HSE gives Sc$_{4}$CGa$_{2}$ in I4/mmm, tetragonal a lowest zone-centre optic mode frequency (negative when imaginary) of 124.9 cm⁻¹. GGA-PBEsol gives YRuF$_{6}$ in R$\bar{3}$m, rhombohedral (constrained to the RuAuF$_{6}$ lattice) an electronic density of states near the Fermi level (within about 0.2 eV) of 0.887 states/eV per atom, a spin polarisation near the Fermi level of -99.88 % and a largest on-site spin moment of 0.698 μ_B. HSE gives Hg$_{4}$MgS$_{5}$ in P3m1, trigonal (uniaxially strained by -1% along [1$\bar{1}$00]) a computed E$_{g}$ of 0.73 eV. mTASK gives zinc-blende MgSe in F-43m (+1.5% biaxial strain in the (001) plane) a computed E$_{g}$ of 5.63 eV. When unstrained MgSe (zincblende, F-43m) is measured, the band gap is 4.0 eV. r2SCAN+D3(BJ) predicts that C$_{6}$H$_{14}$Cl$_{4}$CoAs$_{2}$ in P2$_{1}$/c, monoclinic has a mean distance between the As site and its first-shell neighbors of 1.480 Å. optB88-vdW predicts that C$_{22}$H$_{10}$Cl$_{4}$N$_{2}$ in P$\bar{1}$, triclinic (1.5 GPa) (remark: doubtful) has a direction-averaged hole mass m$_{h}$ (harmonic mean) of 2.259 mₑ. PET-OMat-S (machine-learned potential) predicts that CoTi$_{6}$S$_{2}$ in P$\bar{6}$2m, hexagonal has a V/N of 14.5 Å³/atom. r²SCAN predicts that Al$_{2}$PtTi in P4/mmm, tetragonal has a heat of formation of -0.77 eV/atom. GGA-PBEsol gives Sr4V3O10 in I4/mmm (remark: not the ground state) a net magnetic moment μ of 0.04 μB/atom. DFT-LDA predicts that Ni$_{4}$MnPtFe$_{2}$ in P4/mmm, tetragonal (remark: without LO-TO splitting) has an ω$_{max}$(Γ) of 285 cm⁻¹. LDA+SOC gives Pt$_{2}$UGe$_{2}$ in P4/nmm, tetragonal an electronic density of states near the Fermi level (within about 0.2 eV) of 1.599 states/eV per atom, a largest on-site spin moment of 1.447 μ_B and a max. abs. orbital moment on a single atom of 2.810 μ_B. r2SCAN+SOC gives TaRuPb$_{2}$O$_{6}$ in P4/mmm, tetragonal (10 GPa) an electronic density of states near the Fermi level (within about 0.2 eV) of 0.207 states/eV per atom, a largest on-site spin moment of 0.769 μ_B and a max. abs. orbital moment on a single atom of 0.025 μ_B. r2SCAN+D3(BJ)-ATM predicts that chlorothiazide form I (C$_{7}$H$_{6}$ClN$_{3}$O$_{4}$S$_{2}$) (remark: doubtful: the cell isn't fully relaxed) has a V/N of 11.3 Å³/atom. In the lab, it shows a volume of 11.34 Å³/atom (130 K, diffraction). r²SCAN gives NbHfCS in P$\bar{3}$m1, trigonal a V/N of 14.3 Å³/atom. HSE predicts that Ni$_{4}$PdCoPt$_{2}$Si$_{4}$ in Amm2, orthorhombic (+0.5% equibiaxial strain in (001)) has an electronic density of states near the Fermi level (within about 0.4 eV) of 0.205 states/eV per atom, a ΔE vs. the undeformed cell of 0.651 meV atom⁻¹ and an average in-plane normal stress (+ tensile, − compressive) of 1.658 GPa. GGA-PBEsol predicts that NiCoFe$_{14}$ in I4/mmm, tetragonal (+1% equibiaxial strain in (001)) has a V/N of 11.1 Å³/atom.